First-principles data

VDy2Se5 in Pbam | GGA-PBE | ΔEf: -1.6 eV per atom
ZrSnSr2S2O4 in I4/m | MACE-MPA-0 (machine-learned potential) | ΔEf: -2.3 eV per atom
HfSi3C2Ge2 in P3m1 | GGA-PBE (remark: doubtful: it includes the strain energy of another functional's geometry) | ΔEf: 0.2 eV per atom
ordered ZnSe0.5Te0.5 in R3m | SCAN | ΔEf: -0.6 eV per atom
PtTiS4 in P2/m | DFT-LDA (remark: doubtful: it includes the strain energy of another functional's geometry) | ΔEf: -0.9 eV per atom
InS in R3m | PBE+D3+SOC (remark: doubtful: it includes the strain energy of another functional's geometry) | ΔEf: -0.7 eV per atom [measured: InS (Pnnm): formation enthalpy -140.6 kJ/mol (298 K)]
ZrTiO4 in P-4m2 | GGA-PBEsol | ΔEf: -3.2 eV per atom [measured: ZrTiO4 (alloy, Pbcn): formation enthalpy -2024 kJ/mol (298.15 K, oxide-melt solution calorimetry)]
Fe2SbO5 in I41/amd | GGA-PBE (remark: doubtful: it includes the strain energy of another functional's geometry) | ΔEf: -1.0 eV per atom
CuGaAsCl in R3m | PBE+D3(BJ) | ΔEf: 0.0 eV per atom
InTe (indium(II) telluride) in P63/mmc | r²SCAN (remark: doubtful: it includes the strain energy of another functional's geometry) | ΔEf: -0.5 eV per atom [measured: InTe (I4/mcm): formation enthalpy -17.2 kcal/mol (298 K)]
ordered MnSe0.5Te0.5 in P3m1 | GGA-PBEsol (remark: not the ground state) | ΔEf: 0.0 eV per atom
SnZrO4 in Pc | SCAN (remark: doubtful: it includes the strain energy of another functional's geometry) | ΔEf: -2.8 eV per atom
Zr4CN3 in Pmmm | DFT-LDA (remark: doubtful: it includes the strain energy of another functional's geometry) | ΔEf: -2.0 eV per atom
α-quartz SiO2 in P3121 | GGA-PBE | ΔEf: -2.6 eV per atom [measured: formation enthalpy -910.94 kJ/mol (alpha, 298 K)]
CoCu2LiF7 in C2/c | PBE+U | ΔEf: -2.2 eV per atom
ordered Sn0.5Ge0.5Te in P4mm | GGA-PBE (remark: doubtful: it includes the strain energy of another functional's geometry) | ΔEf: 0.0 eV per atom
MoHfN2 in P-6m2 | GGA-PBE | ΔEf: -0.8 eV per atom
CaCNAs in R3m | vdW-DF-cx (remark: doubtful: it includes the strain energy of another functional's geometry) | ΔEf: -0.3 eV per atom
CaBe2Ge2-type Pt2SrAs2 | optB88-vdW | ΔEf: -0.8 eV per atom
Al2NiRu in Fm-3m | GGA-PBE | ΔEf: -0.7 eV per atom
ordered In0.5Ga0.5Se in I222 | GGA-PBE | ΔEf: -0.4 eV per atom
ordered Hf0.2Zr0.8O2 in R-3m | MACE-MPA-0 (machine-learned potential) | ΔEf: -3.5 eV per atom
Cd2SbVAs4 in Pmm2 | revTPSS | ΔEf: 0.1 eV per atom
ScGaSe2Te in R3m | GGA-PBEsol (remark: doubtful: it includes the strain energy of another functional's geometry) | ΔEf: -0.9 eV per atom
Gd2Si2O7 (gadolinium disilicate) in C2/m | PBE+U | ΔEf: -3.6 eV per atom
NbTaZrTiS8 in P2/m | GGA-PBEsol (remark: doubtful: it includes the strain energy of another functional's geometry) | ΔEf: -1.3 eV per atom
Co2PdNiGe4 in Pm | PET-OMat-S (machine-learned potential) | ΔEf: -0.3 eV per atom
Ga2CO in P3m1 | GGA-PBE | ΔEf: -0.4 eV per atom
Ag3In5Sn3Sb in Amm2 | r²SCAN (remark: doubtful: it includes the strain energy of another functional's geometry) | ΔEf: 0.0 eV per atom
Al2Ga2Bi2O9 in Pbam | GGA-PBE (remark: doubtful: it includes the strain energy of another functional's geometry) | ΔEf: -2.0 eV per atom
MgTaInC in P-6m2 | LAK (remark: doubtful: it includes the strain energy of another functional's geometry) | ΔEf: -0.1 eV per atom
ScIn2GaO6 in R3 | r²SCAN (remark: doubtful: it includes the strain energy of another functional's geometry) | ΔEf: -2.4 eV per atom